Calculated properties

When EuAuSb (P63/mmc) is measured, the saturation moment per atom is 2.273 μB (single crystal, in a saturating field, in the basal plane, Isothermal magnetization at 2 K). Within r2SCANh, hexagonal EuAuSb in #194 is found to have a net spin moment of 2.33 μB per atom. Within AM05, orthorhombic chrome carbide in #62 is found to have a net spin moment of 0.00 μB per atom. As measured, LiFePO4 (Pnma) has a saturation moment per atom of 0.6286 μB (orthorhombic olivine, single crystal, in a saturating field, 5 K, pulsed-field magnetization). LiFePO4 in Pnma was studied in B3LYP (remark: in its own antiferromagnetic order), where its net spin moment equals 0.00 μB per atom. Within rVV10, CoBr2 in P-3m1 (remark: in its own antiferromagnetic order) is found to have a net spin moment of 0.00 μB per atom. cubic Mn₅Si₃O₁₂ in #230 was studied in rev-vdW-DF2, where its net spin moment equals 0.15 μB per atom. orthorhombic cobalt monophosphide was studied in r2SCAN+D3, where its net spin moment equals 0.14 μB per atom. Within HSE06+D3, orthorhombic chromium monoboride (remark: in its own antiferromagnetic order) is found to have a net spin moment of 0.00 μB per atom. Measurements on Co2MnSn (Fm-3m) find a saturation moment per atom of 1.27 μB (saturation magnetisation). Within optB88-vdW, cubic Co₂MnSn in #225 is found to have a net spin moment of 1.26 μB per atom.